Simulation summary

When hexagonal diamond Sn [P63/mmc] (-1.5% biaxial strain in the (0001) plane, other dimensions held) is calculated with PBEsol+SOC, the density of states N(E) averaged over approximately EF ± 0.2 eV is 0.075 states/eV per atom.

We ran PET-OMAD-S+D3(BJ) (machine-learned potential) on tetragonal ordered K0.5Rb0.5NaS [#99] and found that its C44 is 12.93 GPa, its Poisson's ratio (Voigt–Reuss–Hill average) is 0.277, its vL (polycrystal) is 4.271 km/s, its polycrystalline shear wave velocity is 2.372 km/s and its elastic-constant Debye temperature TD is 270.0 K.

When rhombohedral RaPbSe2 [#166] is calculated with rSCAN, the average volume per atom is 34.6 Å^3/atom.

When wurtzite CdTe [P63mc] is calculated with HSE06, the calculated energy band gap is 1.55 eV. In the lab, CdTe (P63mc) shows a band gap of 1.47 eV (film, UV-Vis absorption).

We ran HSE06 on Al4As3Sb [Pmm2] (at 3 GPa) and found that its calculated energy band gap is 1.39 eV.

We ran PBEsol on monoclinic Cs2Rb2Au2HCl [#10] and found that its formation energy from the elements is -0.57 eV atom⁻¹.

When cubic ScZnIn [#216] is calculated with HSE12s, the calculated energy band gap is 0.00 eV.

We ran DD-r2SCANH on tetragonal Cs2SnClBr5 [#107] (on the lattice of Cs2GeClBr5) and found that its calculated minimum direct band gap is 4.181 eV.

When orthorhombic ordered CsBr0.75I0.25 [#65] is calculated with PET-MAD-S 1.6 (machine-learned potential), the bulk modulus B is 10 GPa.

When Cu2ZnSiS4 [Pmn21] is calculated with r2SCAN+D3(BJ)-ATM, the ⟨ε∞⟩ is 6.696 and the directionally averaged long-wavelength refractive index is 2.588.

We ran r2SCAN on cubic HfZrMoRh [#216] and found that its density is 11.03 g/cm3, its average nearest-neighbor distance is 2.840 Å, its lattice constant a is 6.559 Å and its mean Rh-site bond distance (CN = 8) is 2.840 Å.

When tetragonal Al2CTe [#115] is calculated with LDA, the average volume per atom is 18.1 Å^3/atom.